Computed values

Crystal  Symmetry  System  Theory  Remark  Result  observed
LaScS₂  P4/mmm, #123  -  hybrid DFT (HSE06)  -  K0 91 GPa  -
zincite (ZnO)  -  -1% uniaxial strain along [1-100]  DFT-PBEsol  without LO-TO splitting  highest Γ-point phonon frequency 533 cm-1  unstrained ZnO (P63mc): highest zone-centre phonon = 551.7 cm⁻¹ (single crystal, 10 K, inelastic neutron scattering)